BaFe2(P2O7)2 (P-1): theory against experiment

Volume
- calculated, r²SCAN+U: 13.52 Å³/atom
- calculated, HSE06: 13.67 Å³/atom
- experiment: 13.36 Å³/atom (295 K, diffraction)